DFT results

RuO4 in C2/c, +2% biaxial (001) strain at constant perpendicular cell length by r2SCAN+rVV10 (remark: doubtful) -> hole conductivity effective mass (directional harmonic mean) 2.574 m_0
Nb5B6 in Cmmm, uniaxial [010] strain of +1% by r²SCAN -> longest B bond length in the first coordination shell 1.880 Å, mean lateral strain ε_lat -0.208 %
Hg2PbSiP4 in I-4 by PET-OMAD-S+D3(BJ) (machine-learned potential) -> lowest zone-centre optic mode frequency (negative when imaginary) 35.79 cm-1
In2CuVS4 in Amm2 by LDA -> total magnetic moment per atom 0.2 Bohr magnetons per atom
ZrGe2Si3N8 in Cc by HSE06 -> calculated lowest direct bandgap 4.446 eV
C6H2Cl2O4 in P21/c, -1% biaxial strain in the (001) plane by r2SCAN+D3(BJ) -> calculated band-gap energy 1.1 eV
ordered InTe0.5Se0.25S0.25 in R3m, +1.5% equibiaxial strain in (0001) by rVV10 -> E(ε) − E(0) 2.531 meV/atom, avg. in-plane stress (+ = tension) 0.802 GPa
ordered In0.5Ga0.5Bi in Pmm2 by PBEsol -> DOS near E_F (about ±0.2 eV) 0.471 states/eV per atom, ⟨v_F⟩ 9.309 10⁵ m/s
Sr2SeI2 in R-3m by rVV10 -> lowest zone-centre optic mode frequency (negative when imaginary) 46.63 cm-1
RuCo3Ag in R3m, at p = 2 GPa by r²SCAN -> DOS near E_F (about ±0.2 eV) 0.781 states/eV per atom, spin polarisation in the vicinity of the Fermi level -33.53 %, largest atomic spin magnetic moment 2.015 μB
Zr3NbIn2C2 in P3m1 by SevenNet-l3i5 (machine-learned potential) (remark: without LO-TO splitting) -> top zone-centre optical mode 570 cm-1
beta-GaS, uniaxial [11-20] strain of -0.75% by r2SCAN0 -> calculated band-gap energy 3.4 eV [measured: unstrained GaS (hexagonal, P63/mmc): band gap = 2.59 eV (indirect)]
tetragonal perovskite SrHfO3, +1.5% [110] uniaxial strain, lateral dimensions fixed by PET-MAD-S 1.6 (machine-learned potential) -> E(ε) − E(0) 2.798 meV/atom, uniaxial tensile stress (negative in compression) 4.327 GPa
hcp Y by PBEsol -> DOS near E_F (about ±0.2 eV) 1.963 states/eV per atom, ⟨v_F⟩ 2.768 10⁵ m/s, Voigt–Reuss–Hill shear modulus 27.13 GPa, polycrystalline Young's modulus (Hill) 67.10 GPa, ν_H 0.237, longitudinal sound speed in the polycrystalline material 4.085 km s⁻¹ [measured: shear modulus = 25.6 GPa (CRC handbook value), Young's modulus = 66.3 GPa (derived from other measured elastic data), Poisson's ratio = 0.243 (polycrystal, 295 K), longitudinal speed of sound = 4.3 km/s]
GdZnSi in P-6m2 by PBEsol -> longitudinal sound speed in the polycrystalline material 5.065 km s⁻¹, polycrystalline transverse sound velocity 3.124 km s⁻¹, Debye temperature Θ_D from the average sound velocity 381.9 K
In4GaP4Bi in R3m by PBEsol -> ΔH_f -0.1 eV/atom
Cs2ScCl5 in P4/mmm by PBEsol (remark: doubtful) -> hole conductivity effective mass (directional harmonic mean) 1.644 m_0
CrCo3 in Pmmn, on the lattice of CrRu3 by MACE-MPA-0 (machine-learned potential) -> incompressibility 46 GPa
ordered PtGeTe0.5Se0.5 in P2_1, uniaxial [010] strain of +2% by r²SCAN -> E(ε) − E(0) 5.180 meV/atom, uniaxial tensile stress (negative in compression) 4.255 GPa
ordered Mg0.5Zn0.5Se in R3m, +1.6% equibiaxial strain in (10-10) by PBEsol -> average electron effective mass 0.13 m_0
Hg3Zn5S5Se3 in P3m1 by r²SCAN -> unit cell dimension a 3.991 Å, unit cell dimension c 26.70 Å, mass density 5.977 g cm⁻³, average nearest-neighbour interatomic distance 2.416 Å, distance from zinc to the closest atom in its first coordination shell 2.320 Å, longest Zn bond length in the first coordination shell 2.456 Å
LaCoSiP in P4/nmm by PET-OMat-S (machine-learned potential) -> volume 19 Å^3/atom
Re3Ir in Pm-3m, in the Mn3Ir lattice by rSCAN -> DOS near E_F (about ±0.2 eV) 0.736 states/eV per atom, ⟨v_F⟩ 5.552 10⁵ m/s
Pb3Sn2Se2Te3 in C2/m by HSE06 -> calculated band-gap energy 0.4 eV